TaCl<sub>3</sub> (tantalum trichloride) (space group C2/m) was studied in BEEF-vdW, where its enthalpy of formation equals -1.3 eV per atom. Experimentally, TaCl3 (cubic) has a formation enthalpy of -552.3 kJ/mol, or -1.431 eV/atom (298 K). manganese tungstate (MnWO4) (space group No. 13) was studied in revPBE+D3 (remark: D3 may have made this false), where its highest Γ phonon frequency (with NAC) equals 800 cm^-1. InI (indium(I) iodide) (space group Cmcm) was studied in DFT-PBEsol, where its clamped-ion dielectric permittivity ε(∞) equals 11.2. In the lab, InI (Cmcm) shows an electronic permittivity of 7.7. Within G₀W₀@HSE06, tetragonal thallium indium ditelluride (space group I4/mcm) (structure relaxed with r2SCAN+rVV10) is found to have a calculated minimum direct band gap of 1.44 eV. BaCuB<sub>2</sub>O<sub>5</sub> (space group C2) was studied in HSE06+D3, where its calculated minimum direct band gap equals 4.12 eV. H<sub>4</sub>B<sub>2</sub>O<sub>4</sub> (tetrahydroxydiboron) (space group P2<sub>1</sub>/c) was studied in DFT-PBE (remark: it relaxed far from the starting structure), where its lattice parameter a equals 9.034 Å, its lattice constant b equals 7.668 Å, its lattice constant c equals 8.403 Å and its β equals 127.96 degrees. TiCl<sub>4</sub> (titanium tetrachloride) (space group P2<sub>1</sub>/c) was studied in PET-MAD (a learned potential that was trained on r2SCAN), at its own relaxed structure and not DFT's, where its enthalpy of formation equals -1.8 eV per atom. Within r2SCAN0, RbSb (space group P2<sub>1</sub>2<sub>1</sub>2<sub>1</sub>) is found to have an enthalpy of formation of -0.6 eV per atom. Experiment gives it a formation enthalpy of -100 kJ/mol (298.15 K, National Bureau of Standards selected value). Within DFT-PBEsol, Mg<sub>7</sub>Si<sub>4</sub>O<sub>14</sub>(OH)<sub>2</sub> (space group C2) is found to have a modulus of elasticity in shear (isotropic) of 88.4 GPa, a tensile modulus (isotropic) of 219 GPa and an aggregate Poisson's ratio of 0.238. double perovskite Ca<sub>2</sub>AlNbO<sub>6</sub> was studied in BLYP (remark: of the electrons alone, at long wavelengths), where its RI equals 2.12 and its double refraction equals 0.0195. Within DFT-PBEsol, rocksalt calcium oxide is found to have a lattice parameter a of 4.768 Å. As measured, it has a = 4.8 Å (sodium chloride structure, 298 K). hexagonal holmium manganite (space group P6<sub>3</sub>cm) was studied in rVV10, where its bulk modulus K equals 159 GPa. Within B3LYP, BaGa<sub>2</sub>Ge<sub>2</sub>O<sub>8</sub> (space group P2<sub>1</sub>/c) is found to have a calculated band gap of 5.4 eV. BaV<sub>6</sub>O<sub>11</sub> (space group P6<sub>3</sub>/mmc) was studied in DFT (r2SCAN), where its enthalpy of formation equals -2.8 eV per atom. wurtzite InN (space group P63mc) was studied in PET-OMat, harmonic, on a structure that the potential relaxed and DFT didn't (remark: without LO-TO splitting), where its highest Γ-point phonon frequency equals 537 cm^-1. Experimentally, InN (F-43m) has a highest zone-centre phonon of 457 cm⁻¹ (film, Raman scattering). chalcopyrite zinc silicon phosphide (space group I-42d) was studied in vdW-DF2, where its cell volume per atom equals 21 Å³ per atom. BaMgF<sub>4</sub> (barium magnesium fluoride) (space group Cmc2<sub>1</sub>) was studied in DFT (r2SCAN), where its cell volume per atom equals 14 Å³ per atom. Experimentally, it has a volume of 14.53 Å³/atom (250 K, diffraction). Within r2SCAN0, rocksalt potassium chloride is found to have a clamped-ion dielectric permittivity ε(∞) of 2.18. In experiments on it, the electronic permittivity is 2.19 (NaCl type, optical frequency). NiNb2O6 (space group Pbcn) was studied in DFT (LDA), where its lattice parameter a equals 13.768 Å, its lattice constant b equals 5.570 Å and its lattice constant c equals 4.952 Å. Experimentally, it has a = 14.023, b = 5.677, c = 5.018 Å (columbite, orthorhombic, 300 K, Pbcn setting, powder XRD, on the paper's own axes). FeB-type titanium monoboride was studied in rVV10, where its net magnetization equals 0.0 μB/atom. Within PET-OMat (a learned potential that was trained on PBE), at its own relaxed structure and not DFT's, rutile (titanium dioxide) is found to have an enthalpy of formation of -3.0 eV per atom. As measured, it has a formation enthalpy of -943.9 kJ/mol (298 K, CODATA review of thermochemical data). Within DFT (r2SCAN), spessartine (Mn<sub>3</sub>Al<sub>2</sub>Si<sub>3</sub>O<sub>12</sub>) is found to have a C33 of 307 GPa, a C44 of 91.5 GPa and a C66 of 91.5 GPa. As measured, Mn3Al2Si3O12 (Ia-3d) has a C44 of 95.2 GPa (spessartite, garnet, single crystal, 298 K, 95 mol% spessartite). CrF3 (space group R-3c) was studied in hybrid DFT (HSE06), where its calculated minimum direct band gap equals 5.22 eV. Cs2TlAgBr6 (space group Fm-3m) was studied in r2SCAN+rVV10, corrected for spin-orbit coupling, where its calculated band gap equals 0.0 eV. Experimentally, it has a band gap of 0.95 eV. pyrite-type platinum diantimonide (space group Pa-3) was studied in BLYP, where its bulk modulus K equals 81 GPa. Within RPBE, CeSn3 (space group Pm-3m) is found to have a bulk modulus K of 54 GPa. As measured, it has a bulk modulus of 55 GPa. antifluorite potassium telluride (structure relaxed with r2SCAN+rVV10) was studied in r2SCANh, where its calculated minimum direct band gap equals 3.18 eV. C15 TmPt<sub>2</sub> was studied in vdW-DF3-opt2, where its enthalpy of formation equals -1.1 eV per atom. Cs<sub>2</sub>SO<sub>4</sub> (cesium sulfate) (space group Pnma) was studied in PBE0, where its cell volume per atom equals 21 Å³ per atom. Experimentally, it has a volume of 20.13 Å³/atom (diffraction). spinel mercury chromium sulfide was studied in r2SCANh, where its cell volume per atom equals 19 Å³ per atom. Within optB86b-vdW, diopside (calcium magnesium metasilicate) (space group C2/c) is found to have a lattice parameter a of 9.793 Å, a lattice constant b of 8.911 Å, a lattice constant c of 5.274 Å and a β of 105.74 degrees. When it is measured, a = 9.743, b = 8.923, c = 5.251 Å (on the paper's own axes). Within r2SCAN+D3, CsCl-type CsI (space group Pm-3m) (remark: without LO-TO splitting) is found to have a highest Γ-point phonon frequency of 62 cm^-1. Measurements on it find a highest zone-centre phonon of 63.71 cm⁻¹ (measured phonon dispersion).